Simulation summary

Calculations on cubic MnZrF₆ with MACE-MPA-0 (machine-learned potential) yield a speed of sound (longitudinal, polycrystalline) of 6.263 km/s, a polycrystalline shear wave velocity of 2.914 km/s and a Debye temperature from elastic wave velocities of 370.9 K.
Calculations on Sr2SeSO2 (Cc) with DFT (PBEsol) yield a ΔEf of -1.8 eV atom⁻¹.
With DFT (PBEsol), we obtain for FePt₂Pd (P4/mmm) a density of electronic states g(E) within roughly 0.2 eV on either side of the Fermi level of 1.152 states/eV per atom, an avg. Fermi velocity vF of 2.954 10⁵ m/s, a spin polarization ratio near the Fermi energy of -39.38 % and a max. atomic spin moment ms of 3.205 Bohr magnetons.
Calculations on wurtzite AlN (P63mc) (+2% uniaxial strain along [0001]) with PET-OMat-S (machine-learned potential) yield a lowest zone-center optical phonon frequency (negative if imaginary) of 233.7 1/cm.
Calculations on VO (I4/mmm) (+3.6% shear strain between [110] and [001]) with DFT (PBE) yield a density of electronic states g(E) within roughly 0.4 eV on either side of the Fermi level of 0.534 states/eV per atom, a max. atomic spin moment ms of 2.007 Bohr magnetons, an elastic strain energy of -0.421 meV per atom and a shear component of the stress tensor of -0.336 GPa.
Calculations on ZrVSiGe (Pmm2) (+2.4% biaxial strain in the (001) plane) with rSCAN yield a density of electronic states g(E) within roughly 0.2 eV on either side of the Fermi level of 0.790 states/eV per atom.
Calculations on K₃TaNb₂O₉ (Cm) (+2% biaxial strain in the (100) plane) with DFT (PBE) yield a directional harmonic mean hole mass ⟨1/mh*⟩⁻¹ of 1.695 m_0.
With DFT (LDA), we obtain for SnSi₂ (I4̄m2) (-1.6% biaxial strain in the (110) plane) (remark: without LO-TO splitting) a highest phonon wavenumber at q = 0 (without LO–TO splitting) of 453 1/cm.
Calculations on Mg₂Mn₂N (P4/mmm) with DFT (PBE) (remark: not the ground state) yield a magnetic moment of 0.9 μB/atom.
With DFT (PBEsol), we obtain for InGaO₃ (R3̄) (+1.6% biaxial strain in the (0001) plane, other dimensions held) a mean nearest-neighbour (NN) spacing of 2.013 angstrom, a minimum distance from O to its nearest neighbors of 1.983 angstrom and a d_max from O to its first coordination shell of 2.296 angstrom.
With DFT (PBEsol), we obtain for YSc₂Al₃N₆ (C2/m) (+2% biaxial strain in the (001) plane, other dimensions held) a mean nearest-neighbour (NN) spacing of 2.073 angstrom, a minimum distance from Y to its nearest neighbors of 2.315 angstrom and a d_max from Y to its first coordination shell of 2.319 angstrom.
Calculations on B6N5As (Cm) with DFT (PBEsol) (remark: doubtful: the gap is so narrow that the bands may be inverted) yield a directional harmonic mean hole mass ⟨1/mh*⟩⁻¹ of 0.281 m_0.
Calculations on NiPt₅GeSi₅ (Pm) with AM05 yield a density of electronic states g(E) within roughly 0.4 eV on either side of the Fermi level of 0.236 states/eV per atom.
With DFT (PBEsol), we obtain for Sr2MgWO6 (Fm-3m) a V/N of 12 Å^3/atom.
With PET-MAD-S 1.6 (machine-learned potential), we obtain for Heusler TiAlRu₂ (Fm3̄m) a V/N of 14 Å^3/atom.
With DFT (PBE), we obtain for TaMo (Cmmm) (+0.75% biaxial strain in the (100) plane) a density of electronic states g(E) within roughly 0.2 eV on either side of the Fermi level of 0.736 states/eV per atom, an avg. Fermi velocity vF of 6.433 10⁵ m/s, an elastic strain energy of 2.180 meV per atom and a mean in-plane stress σ∥ (positive = tensile) of 2.805 GPa.
Calculations on In₂Al₄NSb₅ (P3m1) (at 6 GPa) with DFT (PBEsol) yield a calculated bandgap energy of 0.0 eV.
Calculations on MoPtS₄ (P2/m) with rev-vdW-DF2 yield a calculated bandgap energy of 0.0 eV.
Calculations on zinc-blende BP (F4̄3m) with PBE+D3 yield a V/N of 12 Å^3/atom. As measured, it has a volume of 11.77 Å³/atom (diffraction).
Calculations on RbCaF3 (Pm-3m) with DFT (PBEsol) yield a V/N of 17 Å^3/atom. In experiments on it, the volume is 17.56 Å³/atom (diffraction).
With DFT (r2SCAN), we obtain for Ru₄Ge₃Si (R3) (-1% biaxial strain in the (0001) plane) an elastic strain energy of 3.849 meV per atom and a mean in-plane stress σ∥ (positive = tensile) of -4.293 GPa.
With MS2, we obtain for an isolated sheet of BN (+2.25% biaxial strain in its plane) (remark: without LO-TO splitting) a highest phonon wavenumber at q = 0 (without LO–TO splitting) of 1265 1/cm.
With optB88-vdW, we obtain for ScAlN2 (R-3m) a directional harmonic mean hole mass ⟨1/mh*⟩⁻¹ of 0.495 m_0.
Calculations on KAuC₂N₂ (R3̄) with DFT (PBE) yield a V/N of 24 Å^3/atom. Measurements on it find a volume of 22.41 Å³/atom (diffraction).
Calculations on In5PAs4 (R3m) with PBE+D3(BJ) (remark: doubtful) yield a shear modulus (VRH average) of 23.85 GPa, a Young's modulus E in the Hill approximation of 62.92 GPa, a c11 of 93.89 GPa, a c12 of 46.33 GPa, a c13 of 33.78 GPa and a c33 of 105.6 GPa.
Calculations on ZrO2 (P42/nmc) with PET-OMat-S (machine-learned potential) yield a V/N of 12 Å^3/atom. Experiment gives it a volume of 11.13 Å³/atom (diffraction).
Calculations on Li₂CoCl₄ (Cmmm) (+0.5% uniaxial strain along [010]) with DFT (r2SCAN) yield a max. atomic spin moment ms of 2.547 Bohr magnetons. When Li2CoCl4 (Cmmm) is measured, the ordered moment is 2.19 μB (for Co, in a crystal that orders only below 7 K, at 3.5 K, by neutron diffraction, on a powder).
Calculations on Zr₂InSe₃ (P3̄m1) with DFT (PBEsol) (remark: doubtful: it includes the strain energy of another functional's geometry) yield a ΔEf of -1.0 eV atom⁻¹.
Calculations on V2CN (P4/mmm) with PBE+D2 yield a density of electronic states g(E) within roughly 0.2 eV on either side of the Fermi level of 0.659 states/eV per atom and an avg. Fermi velocity vF of 4.514 10⁵ m/s.
Calculations on Sr₂TiNbO₆ (P4/mmm) with DFT (PBE) yield a ΔEf of -3.0 eV atom⁻¹.
With DFT (r2SCAN), we obtain for TaOSe (Pmn2₁) a density of electronic states g(E) within roughly 0.2 eV on either side of the Fermi level of 0.499 states/eV per atom.
Calculations on WMo2ReS8 (Cm) with optB88-vdW (remark: doubtful: it includes the strain energy of another functional's geometry) yield a ΔEf of -1.0 eV atom⁻¹.